DFT results

compound  space group  case  functional  remark  result  expt.
ordered GaSb$_{0.5}$As$_{0.5}$  P-6m2  -  BEEF-vdW  -  formation energy 0.05 eV atom⁻¹  -
monoclinic ZrO$_2$  P2$_1$/c  shear strain of +2.25% between the [100] and [010] directions  mBJ  doubtful  harmonic mean of the directional hole effective masses 2.683 m₀  -
Cr$_3$WTi$_2$C$_6$  C2/m  uniaxially strained by -1.5% along [010]  PET-OMat-S (machine-learned potential)  -  average volume per atom 9.4 Å^3/atom  -
NpGa2  Fd-3m  -  DFT (PBEsol)  -  magnetic moment per atom 1.39 μB per atom  -
ordered Mg$_{0.5}$Hg$_{0.5}$Te  Pmn2$_1$  uniaxially strained by +0.75% along [010]  hybrid DFT (HSE06)  -  theoretical lowest direct bandgap 1.311 eV; harmonic mean of the directional hole effective masses 0.434 m₀; total energy per atom referenced to zero strain 0.236 meV per atom; uniaxial stress (+ tensile, − compressive) 0.293 GPa  -
MnAl$_6$  Cmcm  -  r2SCAN+rVV10  -  mean density of states in a window of roughly ±0.4 eV centred on E$_F$ 0.312 states/eV per atom  -
TaTiVSnS$_8$  P2/m  -  r2SCAN+D3(BJ)  -  formation energy -1.09 eV atom⁻¹  -
MnCoCu2Te4  P-42m  -  DFT (r2SCAN)  -  volumetric mass density 6.278 g/cm3; mean distance to the closest neighbouring atom 2.554 Å; lattice parameter a 5.820 Å; lattice parameter c 5.868 Å; average nearest-neighbor distance at the 4-coordinate Co site 2.520 Å  -
urea (CH$_4$N$_2$O)  P-42$_1$m  under an applied pressure of 1 GPa  MACE-MPA-0+D3(BJ) (machine-learned potential)  -  average volume per atom 9.0 Å^3/atom  CH4N2O (P-421m) at ambient pressure: volume 9.11 Å³/atom (293 K, diffraction)
V$_2$MoSe$_6$  P-1  C2/m ordered phase  HSE06+D3(BJ)  -  mean density of states in a window of roughly ±0.4 eV centred on E$_F$ 0.226 states/eV per atom  -
CuTaF6  P42/mcm  on the lattice of NaTaF6  hybrid DFT (HSE06)  -  theoretical VBM–CBM gap 3.90 eV  -
Mg$_2$HfPb  P4/mmm  -  DFT (r2SCAN)  -  volumetric mass density 8.312 g/cm3; mean distance to the closest neighbouring atom 3.106 Å; lattice parameter a 4.392 Å; lattice parameter c 4.498 Å; average nearest-neighbor distance at the 12-coordinate Pb site 3.131 Å  -